Calculated properties

formula  symmetry  system  measured  method  remark  result
Nb₃O₂₀V₅  P4, No. 75  -  -  r2SCAN  -  magnetic moment 0.00 μB/atom
WSi4As2P4  P-6m2  -  -  rev-vdW-DF2  -  formation energy -0.16 eV/atom
TiTc2Se  P4/nmm  -  -  r2SCAN  -  bulk modulus 73 GPa
F₄N₂O₂Zn  Pmmn, No. 59  (001) face  -  r2SCAN+rVV10  -  surface energy 0.35 J/m2
InNbO₄  P2/c, No. 13  -  -  r2SCANh  -  static dielectric constant 19.1
Al₂Ba₃Sb₄  Pnnm, No. 58  temperature: 900, bands: hse06, carriers: holes, doping: 19  -  AMSET without the carriers' screening of phonons (r2SCAN's bands fitted to HSE06's, with spin-orbit coupling)  -  Seebeck coefficient with 10¹⁹ holes per cm³ at 900 K by AMSET 324 μV/K; peak power factor with holes at 900 K by AMSET 5.6 μW/(cm K²); peak power factor with holes at 900 K by AMSET along the best axis 14.6 μW/(cm K²); ratio of the best axis's peak power factor with holes at 900 K by AMSET to the worst axis's at that doping 13.5; peak figure of merit with holes at 900 K for an assumed lattice 0.42
Ir₃O₈Sr₂  C2/m, No. 12  (110) face  -  r2SCAN  -  surface energy 0.98 J/m2
AgCs₂In₃Te₆  C2/c, No. 15  temperature: 300  -  r2SCAN  -  lattice thermal conductivity in its best direction at 300 K by the Boltzmann equation in r2SCAN 0.27 W/(m K); mean lattice thermal conductivity with one isotope of each element at 300 K by the Boltzmann equation in r2SCAN 0.24 W/(m K); share of the heat-carrying phonons' scattering that is by four-phonon collisions at 300 K by the Boltzmann equation in r2SCAN 29.9 %; free path beyond which half of the heat is carried at 300 K by the Boltzmann equation in r2SCAN 11.9 nm; lattice thermal conductivity along a at 300 K by the Boltzmann equation in r2SCAN 0.27 W/(m K); lattice thermal conductivity along b at 300 K by the Boltzmann equation in r2SCAN 0.26 W/(m K)
InK₅Se₄  Pbca, No. 61  (111) face  -  r2SCAN+rVV10  -  surface energy 0.30 J/m2
Al₃B₃H₃O₁₂Y  R3, No. 146  -  -  r2SCAN+rVV10  -  density 3.60 g/cm³; cohesive energy 6.19 eV/atom
rock-salt YN  Fm-3m  -  volume = 14.50 Å³/atom (diffraction)  r2SCAN  -  volume 14.7 Å³/atom
BiNi₆O₈  Fm-3m, No. 225  -  -  r2SCAN  -  magnetic moment 0.05 μB/atom
AlBa₂NbO₆  Fm-3m, No. 225  -  -  DD-r2SCANH with spin-orbit coupling  -  calculated band gap 5.28 eV
LuN₂Y  R-3m, No. 166  (10-14) face  -  r2SCAN  -  surface energy 1.21 J/m2
AcAs  Fm-3m  start: r²SCAN  -  G0W0@r2SCAN  -  least direct gap by G0W0 from r2SCAN 0.71 eV; excess of the least direct gap over the band gap by G0W0 from r2SCAN 0.26 eV
Cs4Sr4(AsO3)3(BO3)  R3  temperature: 300  -  HSE06  -  lattice thermal conductivity in its best direction at 300 K by the Boltzmann equation in HSE06 0.52 W/(m K); mean lattice thermal conductivity with one isotope of each element at 300 K by the Boltzmann equation in HSE06 0.51 W/(m K); share of the heat-carrying phonons' scattering that is by four-phonon collisions at 300 K by the Boltzmann equation in HSE06 25.0 %; free path beyond which half of the heat is carried at 300 K by the Boltzmann equation in HSE06 16.1 nm; lattice thermal conductivity along a at 300 K by the Boltzmann equation in HSE06 0.52 W/(m K); lattice thermal conductivity along b at 300 K by the Boltzmann equation in HSE06 0.52 W/(m K)
As₄BaCs₄O₁₂Sr₃  P3, No. 143  -  -  Boltzmann equation in the hybrid HSE06  -  share of the lattice thermal conductivity that is tunnelling between modes at 300 K by the Boltzmann equation in HSE06 30.78 %; ratio of the best direction's lattice thermal conductivity to the worst's at 300 K by the Boltzmann equation in HSE06 2.91; lattice thermal conductivity in its worst direction at 300 K by the Boltzmann equation in HSE06 0.34 W/(m K); mean width of the phonons, as a share of their frequency, at 300 K by the Boltzmann equation in HSE06 5.76 %; mean lattice thermal conductivity in HSE06 at 300 K 0.77 W/(m K)
GeNb9O9Br20F  Cm  -  -  r2SCAN  -  bulk modulus 20 GPa
Mg3As2  Ia-3  -  -  HSE06 with spin-orbit coupling where it matters, averaged at 300 K  -  mean hole mass in HSE06 1.12 mₑ
TbThSe2  R-3m  -  -  PBEsol  4f moments left out  magnetic moment 0.00 μB/atom
post-titanite CaGe₂O₅  -  -  -  r2SCAN  -  shear modulus 92 GPa; Young's modulus 234 GPa
MoAlSi  P3112  -  -  PBEsol  -  bulk modulus 189 GPa
AlAsSi  Pmn2₁, No. 31  -  -  r2SCAN  -  shear modulus 51 GPa; Young's modulus 127 GPa
CoTi4I3  Amm2  wavelength: 555, thickness: 200  -  r2SCAN  -  least plasma energy over polarisations 0.00 eV; ratio of the second-greatest to the greatest of the three principal plasma energies 0.85; reflectance at 555 nm 29 %; plasmonic quality −ε1/ε2 at 555 nm 0.00; lightness L* 61; redness a* 2
2H-Se₂W  -  (0001) face  ionisation energy = 5.3 eV ((0001) face, photoemission)  r2SCAN+rVV10  -  ionization potential 5.25 eV
AlLa₃  Pm-3m, No. 221  -  -  r2SCAN+rVV10  -  magnetic moment 0.00 μB/atom
GeO₄Si  Cmmm, No. 65  temperature: 300, grain: 20  -  r2SCAN  -  lattice thermal conductivity along c at 300 K by the Boltzmann equation in r2SCAN 67.64 W/(m K)
CoZn  C2221  (021) surface  -  r2SCAN  -  surface energy 1.73 J/m2
AsPPt  P2₁3, No. 198  -  -  r2SCAN+rVV10  -  density 9.99 g/cm³; energy above competing phases 17 meV/atom; cohesive energy 4.91 eV/atom
HfMgN₂  I4₁/amd, No. 141  -  -  r2SCAN with the gap of HSE06, with independent particles  -  film's extinction coefficient k at 193 nm 1.11; film's refractive index n at 193 nm 2.50
GeSb₂Te₄  Cmmm, No. 65  non-spin-polarized  GeSb2Te4 (stable, layered, R-3m): density = 6.467 g/cm³ (calculated from lattice parameters)  r2SCAN+rVV10  -  density 6.16 g/cm³; cohesive energy 2.82 eV/atom; states at Fermi level 0.405 per eV per atom
MoTi₂Zr  Fm-3m, No. 225  -  -  r2SCAN  -  formation energy 0.09 eV/atom